DFT results

crystal & space group & system & experiment & theory & result \\
\hline
MoSiC2 & P63mc & - & - & PBEsol & density of states within about 0.2 eV of the Fermi level 0.351 states/eV per atom \\
In3Te4 & R-3m & nanosheet, 2L & - & PBE+D3 & density of states within about 0.2 eV of the Fermi level 0.221 states/eV per atom \\
ordered Hg0.5Zn0.5O & P3m1 & S atom occupying an O lattice site (4-fold site), 1 out of 18 & - & PBEsol & substitution energy 0.8 eV \\
ordered Hf0.8Zr0.2N & C2/m & H atom occupying a N lattice site (site 3 of 3), 1 out of 15 & - & PBEsol & lattice constant a 5.508 Å; lattice constant b 3.178 Å; lattice constant c 13.17 Å; mean distance from the doped site to its 6 nearest neighbours 2.273 Å; change in volume per atom -0.061 % \\
ordered Ba0.75Sr0.25ZrO3 & Im-3m & - & - & rigid-ion Morse (force field) & shear modulus (Hill average) 102.3 GPa; Young's modulus (Hill average) 258.2 GPa; highest zone-centre vibration of the computed cell 884.2 cm⁻¹; Poisson's ratio (Hill average) 0.262; longitudinal speed of sound in a polycrystal 7.282 km/s; transverse speed of sound in a polycrystal 4.138 km/s \\
SnNiCuAg & - & slab model of the (110) surface, approx. thickness 9 Å, Sb instead of the outermost Sn & - & PBE & density of states within about 0.2 eV of the Fermi level 0.431 states/eV per atom \\
Sn4Ge3 & C2/m & - & - & PBEsol & lattice constant a 13.11 Å; lattice constant b 4.214 Å; lattice constant c 6.807 Å; density 6.841 g/cm³; mean distance to the nearest neighbour 2.878 Å; β of the conventional cell 116.5 ° \\
PdNiGeSi & Pmn21 & (100) surface, 6.9 Å film & - & r²SCAN & density of states within about 0.2 eV of the Fermi level 0.411 states/eV per atom \\
NbAlMg2O6 & R3 & neutral O vacancy (site 2 of 2), calculated in a cell of 40 atoms & - & HSE06@PBE & computed widest gap near the Fermi level 3.623 eV; computed gap between filled and empty levels 2.014 eV \\
ordered InSe0.5S0.5 & R3m & neutral Se self-interstitial, supercell size: 28 atoms, reference: pure elements & - & PBE+D3(BJ) & formation energy 1.4 eV \\
alpha-HgS & - & Cl atom occupying a S lattice site, 1 out of 12 & - & PBE+D3(BJ) & lattice constant a 4.151 Å; lattice constant c 9.564 Å; mean distance from the doped site to its 2 nearest neighbours 2.674 Å; change in volume per atom 0.329 % \\
Ta2O5 & Pbam & neutral O vacancy (site 1 of 3), calculated in a cell of 28 atoms & - & PBE & mean outward shift of the defect site's first shell of neighbours 0.001 Å; largest shift of a host atom 0.241 Å \\
Ge3N4 & I-43d & neutral Cu interstitial, 28-atom cell, Ge-rich & - & PBE & formation energy 5.5 eV \\
Hf2CSn MAX phase & - & neutral C vacancy, calculated in a cell of 32 atoms & - & r²SCAN & mean outward shift of the defect site's first shell of neighbours 0.059 Å; largest shift of a host atom 0.060 Å \\
BiSnSbTe4 & R3m & nanosheet, 2L & - & LDA & electron affinity 4.6 eV \\
Zn2CaP2 & P-3m1 & - & a = 4.038, c = 6.836 Å (trigonal P-3m1 Zintl phase, powder X-ray diffraction refinement) & PBEsol & lattice constant a 3.986 Å; lattice constant c 6.735 Å \\